Simulation summary

Crystal  Space group  measured  Theory  Result
B11 AgTi  -  a = 2.903 Å  LAK  a-axis lattice constant 2.948 Å; c 8.464 Å
chalcopyrite zinc germanium arsenide  -  a = 5.67, c = 11.15 Å  r2SCAN-L  a-axis lattice constant 5.703 Å; c 11.258 Å
B1 lithium hydride  -  a = 4.08 Å (NaCl type, 298 K)  BLYP  a-axis lattice constant 4.026 Å
Ba5Nb4O15  P-3m1  a = 5.79, c = 11.794 Å (powder XRD)  GGA-PBEsol  a-axis lattice constant 5.767 Å; c 11.724 Å
orthorhombic rubidium graphite (RbC8)  No. 70  a = 4.95, c = 22.78 Å (on the paper's own axes)  revPBE  a-axis lattice constant 4.991 Å; unit cell dimension b 8.649 Å; c 23.482 Å
rhombohedral Al2Li3  No. 166  a = 4.482, c = 14.18 Å (powder X-ray diffraction)  GGA-PBEsol  a-axis lattice constant 4.435 Å; c 13.978 Å
pyrite-type manganese diselenide  No. 205  a = 6.43 Å (cubic)  B3LYP  a-axis lattice constant 6.565 Å
tetragonal thorium oxysulfide (ThOS)  No. 129  a = 3.96, c = 6.75 Å (PbFCl type)  LAK  a-axis lattice constant 4.014 Å; c 6.858 Å
sillenite-type Bi12O20Ti  -  a = 10.177 Å (sillenite, single crystal)  r2SCAN meta-GGA  a-axis lattice constant 10.221 Å
C40 TaSi2  P6422  a = 4.782, c = 6.569 Å (CrSi2 type, hexagonal)  r2SCAN+D4  a-axis lattice constant 4.767 Å; c 6.543 Å
Ruddlesden-Popper Sr2TiO4  I4/mmm  a = 3.884, c = 12.6 Å (K2MgF4 type)  BEEF-vdW  a-axis lattice constant 3.931 Å; c 12.723 Å
vulcanite CuTe  Pmmn  a = 3.149, b = 4.086, c = 6.946 Å (on the paper's own axes)  revPBE+D3  a-axis lattice constant 3.087 Å; unit cell dimension b 3.968 Å; c 6.629 Å
monoclinic ClO8Pb2Se2V  No. 4  a = 8.333, b = 5.317, c = 10.71 Å (single crystal, 293 K, single-crystal X-ray diffraction, on the paper's own axes)  PBE0  a-axis lattice constant 8.504 Å; unit cell dimension b 5.311 Å; c 10.977 Å; unit cell parameter beta 112.85 °
triclinic KSbSe2  No. 2  -  r2SCAN-L  a-axis lattice constant 6.510 Å; unit cell dimension b 6.498 Å; c 12.505 Å; α 98.31 °; unit cell parameter beta 98.97 °; γ 102.38 °
rutile manganese(II) fluoride  No. 136  a = 4.885 Å (rutile, 298 K, X-ray diffraction)  rVV10  a-axis lattice constant 4.895 Å; c 3.329 Å
α-magnesium bismuthide  -  a = 4.675, c = 7.39 Å (hexagonal)  B3LYP  a-axis lattice constant 4.713 Å; c 7.499 Å